With DFT-HSE06, we obtain for L21 Ru2VGe a volume of 13.3 Å³/atom.
Calculations on AuCu3-type UAl3 with MACE-MPA-0 (a learned potential that was trained on PBE), at its own relaxed structure and not DFT's yield a volume of 19.2 Å³/atom. When it is measured, the volume is 19.23 Å³/atom (diffraction).
Calculations on Cr2GeC MAX phase in P63/mmc with PBE0 yield a volume of 12.3 Å³/atom.
Calculations on LiClO4 in Pnma with DFT-r2SCAN yield a volume of 11.8 Å³/atom. When it is measured, the volume is 11.91 Å³/atom (173 K, diffraction).
Calculations on cubic Laves phase NdPt2 with MS2 yield a volume of 18.9 Å³/atom. Measurements on it find a volume of 18.98 Å³/atom (diffraction).
With optB88-vdW, we obtain for B11 TiAg a volume of 17.3 Å³/atom. When TiAg (P4/mmm) is measured, the volume is 17.17 Å³/atom (diffraction).
Calculations on Rb3Sb2Br9 in P-3m1 with DFT-PBE yield a volume of 39.2 Å³/atom. In the lab, it shows a volume of 37.89 Å³/atom (diffraction).
Calculations on AlB2-type MgB2 with r²SCAN-L yield a volume of 9.4 Å³/atom. In experiments on MgB2 (P6/mmm), the volume is 9.68 Å³/atom (diffraction).
Calculations on HoAu3 in Pmmn with revTPSS yield a volume of 18.9 Å³/atom. In experiments on it, the volume is 19.13 Å³/atom (diffraction).
With DFT-HSE06, we obtain for monoclinic CuF2 a volume of 11.8 Å³/atom. Experiment gives it a volume of 11.45 Å³/atom (diffraction).
With MS2, we obtain for perovskite NaMnF3 a volume of 12.6 Å³/atom. In experiments on NaMnF3 (Pnma), the volume is 12.76 Å³/atom (diffraction).
With revPBE+D3, we obtain for Ba3Ta2Se9 in P21/c a volume of 27.4 Å³/atom. Experiment gives it a volume of 28.37 Å³/atom (273 K, diffraction).